| compound | symmetry | system | method | remark | result | observed |
|---|---|---|---|---|---|---|
| La4InSbSe2 | P2/m | - | PBEsol | - | ΘD (elastic) 218.2 K | - |
| Mg6TiO8 | Fm-3m | +2% uniaxial strain along [001], other dimensions held | PET-OMAD-S (machine-learned potential) | - | total energy per atom referenced to zero strain 2.867 meV/atom; σ_uniaxial (tensile > 0) 4.432 GPa | - |
| TiZrCN | P4mm | - | LDA | - | D(E) averaged from about 0.2 eV below to about 0.2 eV above EF 0.261 states/eV per atom | - |
| Cs3MoO3F3 | R3 | - | HSE06 | - | volume per atom 22.0 Å³ per atom | - |
| Al3BP4 | Amm2 | - | r2SCAN | - | ΔEf -0.48 eV/atom | - |
| InGeTe3 | R-3 | -3% biaxial strain in the (0001) plane | PBEsol0 | - | theoretical lowest direct bandgap 1.584 eV | - |
| Pt2NiIrAl6 | P3m1 | - | optB88-vdW | - | D(E) averaged from about 0.2 eV below to about 0.2 eV above EF 0.286 states/eV per atom | - |
| C30H16N9 | P-1 | - | BEEF-vdW | - | magnetic moment 0.02 Bohr magnetons per atom | - |
| HfVSn2S8 | P3m1 | no spin | HSE06+D3(BJ) | - | volume per atom 20.2 Å³ per atom | - |
| CO2 (carbon dioxide) | Pbcn | - | SevenNet-l3i5+D3(BJ) (machine-learned potential) | - | volume per atom 14.4 Å³ per atom | CO2 (Pa-3): volume 14.82 Å³/atom (150 K, diffraction) |
| Nb2MoRu4Ag | P4/mmm | - | MACE-MPA-0 (machine-learned potential) | doubtful: it relaxed to a cell whose proportions differ from the given one's by over 8% | single-crystal elastic constant C44 96.60 GPa; Poisson's ratio (Hill) 0.366; longitudinal sound velocity vl (polycrystalline) 5.650 km s⁻¹; polycrystalline transverse sound velocity 2.597 km s⁻¹; ΘD (elastic) 348.6 K | - |
| SrSn2NiF8 | P2/m | using the SrCo2NiF8 cell parameters | PBEsol | doubtful | electron band mass 2.86 m₀ | - |
| TiNb5NiPt | Pmm2 | ε_biax = +0.75% in the (100) plane | r2SCAN | - | unit-cell parameter a 5.072 Å; unit cell dimension b 5.152 Å; unit cell dimension c 5.125 Å; crystallographic density Dx 9.499 g/cc; average nearest-neighbor distance ⟨dNN⟩ 2.609 Å; shortest bond length from Pt to its first coordination sphere 2.822 Å | - |
| CrNbN2 | Cm | - | TM | - | volume per atom 9.8 Å³ per atom | - |
| Au3BiTe4 | C2/m | using the Ag3BiTe4 cell parameters | PBEsol | - | D(E) averaged from about 0.2 eV below to about 0.2 eV above EF 0.360 states/eV per atom | - |
| 1T-tin diselenide | - | - | r2SCAN+rVV10 | - | relative energy vs. the I4/mcm polymorph -213.1 meV/atom | - |